ordered In0.75Ga0.25Se (Pm) / HSE06+D3(BJ) / calculated band gap Eg 1.06 eV
SrFePdGe2 (I-4m2) / MACE-MPA-0 (machine-learned potential) / C44 41.59 GPa
C15 LaNi2 / DFT (PBE) / density of states within about 0.4 eV of the Fermi energy 0.704 states/eV per atom
alpha-PbO2-type SnO2 (Pbcn), Sb substituting for Sn, 1 in 8 / r2SCAN meta-GGA / energy of substitution 1.85 eV
HfTi2N3 (I4/mmm), (110) surface, 6.5 Å film / DFT (PBEsol) / vacuum work function 2.65 eV
FeNiSi2 (P21) / DFT (PBE) / cell parameter a 4.454 Å / lattice parameter b 4.475 Å / c 4.461 Å / D_calc 6.377 g/cm³ / mean nearest-neighbour distance 2.312 Å / ∠(a, c) of the conventional cell 90.59 °
ordered In0.5Al0.5Sb (P3m1), (11-20) facet, 8.9 Å thick / HSE06@PBE / calculated band gap Eg 1.50 eV
RuRh2CoAl4 (P4mm) / DFT (PBEsol) / density of states within about 0.2 eV of the Fermi energy 0.303 states/eV per atom / shear modulus (VRH average) 121.3 GPa / Young's modulus (Voigt–Reuss–Hill average) 305.0 GPa / C11 355.9 GPa / C12 133.8 GPa / C13 135.8 GPa
ordered Hf0.5Ti0.5O2 (P-421m), (100) facet, 9.5 Å thick / DFT (PBE) / E_vac − E_VBM 7.56 eV
NaBi3 (P63/mmc), (0001) facet, 8.4 Å thick / DFT (PBEsol) / vacuum work function 3.70 eV
tetradymite Bi2Te2S, sheet, 1 layer thick / r²SCAN+D3(BJ) / calculated band gap Eg 1.22 eV [experiment: bulk Bi2Te2S (R-3m): band gap 0.22 eV (polycrystal, from the Seebeck coefficient against temperature)]
Hf3SSe5 (R3) / rev-vdW-DF2 / cell volume per atom 24.4 Å3/atom
WAsBr (P63mc), sheet, 1 layer thick / PBE0@PBE (remark: doubtful) / E_vac − E_VBM 6.51 eV
AgLiH4N2 (Fdd2) / revPBE / effective mass of electrons 0.76 mₑ
GeSb (P63/mmc) / r2SCAN meta-GGA / calculated band gap Eg 0.00 eV
cubic AlN (F-43m), cadmium atom occupying an aluminum lattice site (Cd_Al), 1/16 substitution / PBE+D3(BJ) (remark: doubtful: it includes the strain energy of another functional's geometry) / energy of substitution 5.90 eV